Within r²SCAN, GeZrO3 [Amm2] is found to have a volume of 14.2 Å³ per atom. A two-dimensional crystal of WMoTe4 was studied in PBE, where its ionization potential equals 4.80 eV. Within r²SCAN, cubic W6AlSi [Pm-3] is found to have a density of states within about 0.2 eV of the Fermi level of 0.437 states/eV per atom. Within r²SCAN, a two-dimensional crystal of Sb4Se3Te3 (biaxially strained in plane by +1.5%) is found to have a mean electron mass of 0.13 electron masses. tetragonal RuIrGeSi [P4mm] (under biaxial strain of -1% in the (001) plane) was studied in PBEsol, where its volume equals 13.3 Å³ per atom. Within PET-OMat-S (machine-learned potential), orthorhombic V2TaNbO8 [Imm2] (-2.4% strain along the [010] axis, no transverse cell relaxation) is found to have an energy relative to the unstrained cell of 9.324 meV/atom and a uniaxial stress, positive in tension of -11.04 GPa. orthorhombic In8P7As [Fmm2] (under biaxial strain of +2% in the (001) plane) was studied in HSE06@PBE, where its computed smallest direct gap equals 0.951 eV. 4H-germanium was studied in PW91, where its volume equals 24.1 Å³ per atom. Experiment gives Ge (Fd-3m) a volume of 22.63 Å³/atom (diffraction). tetragonal YFeGa3 [P4/mmm] was studied in PBE, where its energy of formation equals -0.42 eV per atom. Within PBEsol+SOC, hexagonal YAlN2 [P-6m2] is found to have a computed band gap of 0.49 eV. cubic titanium(IV) oxide [Fd-3m] (under biaxial strain of -1.5% in the (001) plane) was studied in PBE, where its lowest optical phonon at the zone centre (negative if imaginary) equals -50.18 cm⁻¹, its mean electronic relative permittivity equals 3.222, its long-wavelength refractive index (mean over directions) equals 1.795 and its birefringence (extraordinary less ordinary index) equals 0.036. When unstrained TiO2 (P42/mnm) is measured, the electronic permittivity is 6.34 (average over crystal directions). When unstrained TiO2 (phase not stated) is measured, the refractive index is 2.584 (single crystal) and the size of the birefringence is 0.287 (single crystal). delafossite LaCuO2 [R-3m] was studied in r²SCAN, where its computed smallest direct gap equals 2.791 eV. Within r2SCAN+D3(BJ), monoclinic W4S3Se5 [Cm] (ordering with Cm symmetry, 40% of pairs unlike) is found to have an energy relative to the Cm order with 50% unlike pairs of 3.129 meV/atom. A two-dimensional crystal of HfTiS2Se2 (uniaxially strained by +1.5% along a shortest lattice vector) was studied in HSE06, where its computed smallest direct gap equals 0.958 eV. trigonal GaAl2Sb3 [P3m1] was studied in PBEsol, where its computed smallest direct gap equals 0.320 eV. Within PET-OMat-S (machine-learned potential), tetragonal HfAu2 [I4/mmm] (remark: without LO-TO splitting) is found to have a top optical phonon of 140 cm⁻¹. orthorhombic MgZn3O4 [Amm2] was studied in PBEsol, where its computed band gap equals 1.22 eV. Experimentally, MgZn3O4 (alloy, P63mc) has a band gap of 3.83 eV (film, optical absorption). fluorite-type PtGa2 was studied in optB86b-vdW, where its bulk modulus equals 118 GPa. Within PBE+U, tetragonal Cd3Mn2O7 [I4/mmm] is found to have a volume of 11.5 Å³ per atom. orthorhombic Ta2SiGe [Pmmm] was studied in TPSS, where its computed band gap equals 0.00 eV. Within LDA+U, tetragonal CuZrWO6 [P4_2nm] is found to have a computed band gap of 1.60 eV. defect chalcopyrite cadmium aluminum sulfide (at 4 GPa) was studied in PBE, where its volume equals 21.3 Å³ per atom. In experiments on CdAl2S4 (I-4) at ambient pressure, the volume is 22.82 Å³/atom (diffraction). orthorhombic TaNbMo2Al12 [Pmmm] was studied in MACE-MPA-0 (machine-learned potential) (remark: without LO-TO splitting), where its top optical phonon equals 371 cm⁻¹. Within PBE, WVSTe3 [P3m1] (remark: doubtful: it includes the strain energy of another functional's geometry) is found to have an energy of formation of -0.37 eV per atom. Cu5In [P-6m2] was studied in revPBE, where its computed band gap equals 0.00 eV. Within PBE, beta-quartz GeO2 [P6222] is found to have a volume of 16.8 Å³ per atom. When GeO2 (P42/mnm) is measured, the volume is 9.26 Å³/atom (diffraction). monoclinic cobalt thiophosphate [C2/m] was studied in rev-vdW-DF2, where its computed band gap equals 0.00 eV. orthorhombic Ru3NiRh2Al6 [Cmmm] was studied in LDA, where its density of states within about 0.4 eV of the Fermi level equals 0.432 states/eV per atom. Within AM05, monoclinic Cs3BrI2 [C2/m] (at 6 GPa) is found to have a volume of 35.2 Å³ per atom. Within PBEsol, WMoCSi [P3m1] is found to have an energy of formation of -0.11 eV per atom. Within PET-OMat-S (machine-learned potential), B2 LuAu [Pm-3m] (under biaxial strain of -1% in the (111) plane) is found to have an energy relative to the unstrained cell of 2.035 meV/atom and a mean in-plane stress, positive in tension of -1.501 GPa. cubic hafnium(III) nitride [Fm-3m] (at the lattice parameters of TiN) was studied in PBEsol, where its density of states within about 0.2 eV of the Fermi level equals 0.243 states/eV per atom and its mean Fermi velocity equals 12.86 10⁵ m/s.